When HfTaN2 (space group P-3m1) is calculated with DFT (PBE) (remark: without LO-TO splitting), the highest zone-center phonon is 479 cm⁻¹.
We ran PET-OMAD-S (machine-learned potential) on S2 Se1 Te1 Zn4 (space group R3m, #160) (remark: without LO-TO splitting) and found that its highest zone-center phonon is 331 cm⁻¹.
We ran MACE-MPA-0 (machine-learned potential) on Co1 Cu2 Pt1 (space group P2/m, #10) (remark: without LO-TO splitting) and found that its highest zone-center phonon is 237 cm⁻¹.
When RbPF6 (space group R-3) is calculated with DFT (PBEsol) (remark: without LO-TO splitting), the highest zone-center phonon is 792 cm⁻¹.
We ran PET-OMat-S (machine-learned potential) on Ga7 N1 Sb6 (space group R3m, #160) (remark: without LO-TO splitting) and found that its highest zone-center phonon is 543 cm⁻¹.
When ordered InP0.25As0.75 (space group Cmm2, #35) ((100) plane strained biaxially by +2.4%) is calculated with DFT (PBE) (remark: without LO-TO splitting), the highest zone-center phonon is 277 cm⁻¹.
When CuAu-ordered AgInSe2 ((110) plane strained biaxially by +3%) is calculated with DFT-LDA (remark: without LO-TO splitting), the highest zone-center phonon is 209 cm⁻¹. Experimentally, unstrained AgInSe2 (I-42d) has a highest zone-centre phonon of 219 cm⁻¹ (single crystal, polarised far-infrared reflectivity at room temperature).
When CdZnW2O8 (space group P2) is calculated with DFT (PBE) (remark: without LO-TO splitting), the highest zone-center phonon is 869 cm⁻¹.
When Ni2 Pd1 Pt1 (space group R3m, #160) is calculated with EAM (force field) (remark: without LO-TO splitting), the highest zone-center phonon is 278 cm⁻¹.
We ran DFT (PBEsol) on ordered Al0.2Sc0.8N (space group I4/m, #87) (remark: without LO-TO splitting) and found that its highest zone-center phonon is 593 cm⁻¹.
When wurtzite ZnS (space group P6_3mc, #186) is calculated with DFT (PBEsol) (remark: without LO-TO splitting), the highest zone-center phonon is 337 cm⁻¹. When ZnS (F-43m) is measured, the highest zone-centre phonon is 277 cm⁻¹ (Raman scattering at room temperature).
We ran DFT (PBEsol) on a nanosheet of Cd1 Cl2 (biaxially strained in plane by +1.6%) (remark: without LO-TO splitting) and found that its highest zone-center phonon is 226 cm⁻¹.
We ran WC on tetragonal perovskite PbTiO3 (remark: without LO-TO splitting) and found that its highest zone-center phonon is 592 cm⁻¹. In the lab, it shows a highest zone-centre phonon of 626.8 cm⁻¹ (tetragonal perovskite, ceramic, 300 K, unpolarised Raman).
We ran r2SCAN meta-GGA on ordered In0.5Al1.5O3 (space group R-3, #148) (in the unit cell of GaAl3O6) (remark: without LO-TO splitting) and found that its highest zone-center phonon is 819 cm⁻¹.
When Al1 Ga2 In1 O6 (space group R3, #146) is calculated with DFT (PBE) (remark: without LO-TO splitting), the highest zone-center phonon is 645 cm⁻¹.
We ran r2SCAN+D3(BJ) on Be1 S2 Zn1 (space group P3m1, #156) (remark: without LO-TO splitting) and found that its highest zone-center phonon is 573 cm⁻¹.
We ran PET-OMat-S (machine-learned potential) on ZrNiGe2Si2 (space group C2) (remark: without LO-TO splitting) and found that its highest zone-center phonon is 355 cm⁻¹.
We ran MACE-MPA-0 (machine-learned potential) on La1 O3 Sc1 (space group C2/m, #12) (remark: without LO-TO splitting) and found that its highest zone-center phonon is 559 cm⁻¹.
When xenotime YPO4 (space group I4_1/amd, #141) (+2.25% [100]/[001] shear strain) is calculated with r2SCAN meta-GGA (remark: without LO-TO splitting), the highest zone-center phonon is 1058 cm⁻¹. In the lab, unstrained YPO4 (I41/amd) shows a highest zone-centre phonon of 1056 cm⁻¹ (295 K, micro-Raman).
We ran GFN1-xTB (tight binding) on ordered Ge0.1Si0.9 (space group I-4, #82) (remark: without LO-TO splitting) and found that its highest zone-center phonon is 441 cm⁻¹.
When Sb2Se2Te (space group R-3m) is calculated with MACE-MPA-0+D3(BJ) (machine-learned potential) (remark: without LO-TO splitting), the highest zone-center phonon is 199 cm⁻¹.
We ran DFT (PBEsol) on ordered Hf0.5Ti0.5N (space group P4/mmm, #123) (remark: without LO-TO splitting) and found that its highest zone-center phonon is 578 cm⁻¹.
We ran GFN1-xTB (tight binding) on B1 N1 (space group P-6m2, #187) (ε_biax = -2.4% in the (0001) plane, all other strains zero) (remark: without LO-TO splitting) and found that its highest zone-center phonon is 1405 cm⁻¹. In the lab, unstrained B1 N1 (hexagonal, AA' stacking, P63/mmc) shows a highest zone-centre phonon of 1366 cm⁻¹ (Raman spectroscopy).
When Hg2PCl (space group R3m) is calculated with SevenNet-l3i5 (machine-learned potential) (remark: without LO-TO splitting), the highest zone-center phonon is 281 cm⁻¹.